According to r²SCAN, Nb4MoGe3 in I4/mcm has a formation energy of -0.5 eV per atom.
At the GGA-PBEsol level, B5P2BiSb2 in R3m shows a formation energy of 0.3 eV per atom.
According to r²SCAN, B5PBi2Sb2 in #119 has a formation energy of 0.5 eV per atom.
According to DFT-LDA, Sc3RuRh2Ga3 in P-62m (remark: doubtful: it includes the strain energy of another functional's geometry) has a formation energy of -0.8 eV per atom.
According to HSE, Ru5Mo3 in #123 has a formation energy of 0.2 eV per atom.
According to BEEF-vdW, CrB-type YGe in Cmcm has a formation energy of -0.9 eV per atom.
At the vdW-DF-C09 level, NaCaCoH6 in #216 shows a formation energy of -0.6 eV per atom.
At the GGA-PBEsol level, In2Al4N3As3 in #8 shows a formation energy of -0.4 eV per atom.
According to PET-OMat-S (machine-learned potential), LaSb in P63/mmc has a formation energy of -1.0 eV per atom. As measured, LaSb (Fm-3m) has a formation enthalpy of -261.1 kJ/mol (300 K, direct-reaction isoperibol calorimetry).
At the SevenNet-0 (machine-learned potential) level, Rh3Cd2In in P4/mmm shows a formation energy of -0.2 eV per atom.
At the MACE-MPA-0 (machine-learned potential) level, SrNbNO2 in #123 shows a formation energy of -2.3 eV per atom.
At the DFT-LDA level, PbZnSn2SeS3 in #8 (remark: doubtful: it includes the strain energy of another functional's geometry) shows a formation energy of -0.5 eV per atom.
At the GGA-PBEsol level, Y3Se2 in #166 shows a formation energy of -1.5 eV per atom.
According to HSE, HfPdAs in #189 (remark: doubtful: it includes the strain energy of another functional's geometry) has a formation energy of -1.0 eV per atom.
According to GGA-PBEsol, Ti2ReGa2 in #127 has a formation energy of -0.4 eV per atom.
At the GGA-PBEsol level, antifluorite Mg2Ge in #225 shows a formation energy of -0.3 eV per atom. In the lab, Mg2Ge (Fm-3m) shows a formation enthalpy of -115 kJ/mol.